Computed values

MoTa$_4$Si$_3$C$_8$ [No. 156], nitrogen-on-carbon substitution (NC) (site 4 of 8), 1 in 24 / PBEsol / mean density of states in a window of roughly ±0.4 eV centred on E$_F$: 0.437 states/eV per atom
IrBa$_2$O$_4$ [No. 139], (1 0 0) facet, 6.0 Å film / HSE06 / theoretical energy gap: 0.00 eV; vs experimental value: IrBa2O4 (I4/mmm): band gap 0.11 eV (film, 295 K, optical absorption edge)
δ′-Ti$_2$N [No. 141] / r2SCAN+rVV10 / mean density of states in a window of roughly ±0.2 eV centred on E$_F$: 0.415 states/eV per atom
YInAl2N4 [I-4], neutral O interstitial, 40-atom cell / r2SCAN+rVV10 / theoretical maximum bandgap in the neighbourhood of the Fermi energy: 2.179 eV / theoretical E$_{gap}$ (HOMO-LUMO): 2.179 eV